Computed values

| compound | space group | method | volume [Å³/atom] | observed |
|---|---|---|---|---|
| tetragonal CuN<sub>2</sub>O<sub>6</sub> | P4<sub>1</sub>2<sub>1</sub>2 | r2SCAN+U+rVV10 | 14.5 | CuN2O6 (Pmn21): volume 12.92 Å³/atom (diffraction) |
| CrRh2Se4 | C2/m | r²SCAN | 19.3 | - |